First-principles data

Calculations on Nb3MoS5Se3 (Pm) with PBE+D3(BJ) yield a D_calc of 5.564 g/cm^3, an average nearest-neighbor distance ⟨d_NN⟩ of 2.474 angstrom, an a of 5.733 angstrom, a b of 3.309 angstrom, a c-axis lattice parameter of 12.14 angstrom and an interaxial angle β in the conventional cell of 90.21 degrees.
Calculations on Ga2AlN3 (P3m1) (P = 12 GPa) with DFT-PBEsol yield a volumetric change of -5.374 %.
With DFT (LDA), we obtain for ordered CdGeS1.5Te0.5 (Pmmm) a cell volume per atom of 20.9 Å^3/atom.
Calculations on Li2CoCl4 (Cmmm) with PBE0 yield a magnetic moment per atom of 0.43 Bohr magnetons per atom. When it is measured, the saturation moment per atom is 0.34 μB (powder, in a saturating field, 2.5 K, SQUID magnetisation at 70 kOe).
Calculations on ordered Sc0.8Al0.2N (C2/m) with DFT (LDA) (remark: doubtful: the gap is so narrow that the bands may be crossed or inverted) yield a computed VBM–CBM gap of 0.13 eV.
Calculations on ordered Mg0.2Hg0.8S (I-4m2) with MACE-MPA-0 (machine-learned potential) yield a cell volume per atom of 26.3 Å^3/atom.
Calculations on zinc-blende gallium monophosphide (F-43m) (uniaxial [110] strain of -2%) with PW91 yield a directionally averaged hole effective mass (harmonic mean) of 0.224 m_0. In the lab, unstrained GaP (F-43m) shows a hole mass of 0.5 m_e (mean value).
Calculations on ZrCrN2 (P4/mmm) with DFT-PBEsol yield a D_calc of 6.743 g/cm^3, an average nearest-neighbor distance ⟨d_NN⟩ of 2.177 angstrom, an a of 3.112 angstrom, a c-axis lattice parameter of 4.355 angstrom and a mean Cr-site bond distance (CN = 6) of 2.193 angstrom.
With DFT-HSE06, we obtain for GeSi3 (R-3m) a computed E_g^dir of 0.974 eV.
Calculations on a sheet of CoBrCl (+1.5% biaxial strain in its plane) with DFT-PBEsol yield a magnetic moment per atom of 1.00 Bohr magnetons per atom.
Calculations on Al2NP (P3m1) with RPBE (remark: doubtful: it includes the strain energy of another functional's geometry) yield a formation enthalpy of -0.57 eV/atom.
Calculations on ScSbGe2Te2 (P4mm) with DFT-r2SCAN yield a DOS near E_F (about ±0.2 eV) of 0.450 states/eV per atom.